* α-magnesium dihydride (#136): diffusion Monte Carlo on cohesion (with LDA's fixed nodes, against r2SCAN) change in cohesive energy on going from DFT to diffusion QMC -0.04 eV/atom
* SnFeCsS3 (#63): r2SCAN linear response spin-wave bandwidth (linear response) 84 meV, linear-response Curie–Weiss temperature Θ_CW -501 K, spin-wave speed c from linear-response exchange parameters 43.6 km/s
* TaBaS3 (#194): DFT-r2SCAN volume 23.7 Å³ per atom; vs experiment: volume 23.31 Å³/atom (diffraction)
* Al2CoF9 (#164): r2SCAN+U E_f -3.27 eV/atom
* Tl5BrF4 (P4): r2SCAN+rVV10 density 8.60 g/cm^3, formation energy with respect to competing phases 77 meV/atom, cohesive energy (E_coh) 3.30 eV/atom
* CrBiCs2S4 (#166): r2SCAN+rVV10 calculated lowest direct bandgap 1.51 eV
* AgBiTe2 (R-3m): DFT-HSE06 calculated lowest direct bandgap 1.31 eV; vs experiment: AgBiTe2 (rocksalt (B1), Fm-3m): band gap 0.3 eV
* Ta2B2Sb (#127): DFT-PBE E_f 0.13 eV/atom
* NbScLa2O7 (#74): DFT-r2SCAN magnetization M 0.00 Bohr magnetons per atom
* In3Sb2As (I-4m2): r2SCAN+rVV10 density 5.66 g/cm^3, formation energy with respect to competing phases 18 meV/atom, cohesive energy (E_coh) 3.00 eV/atom
* chalcopyrite cadmium silicon diarsenide: DD-RSH-CAM with spin-orbit coupling calculated lowest direct band-to-band transition energy minus band gap in DD-RSH-CAM 0.00 eV
* Sr5B3O9Cl (#20): an optimally tuned hybrid (PBE-based) tuned SR EXX fraction 33.4 %, second central moment of the Wannier function used in the tuning procedure 1.10 Å²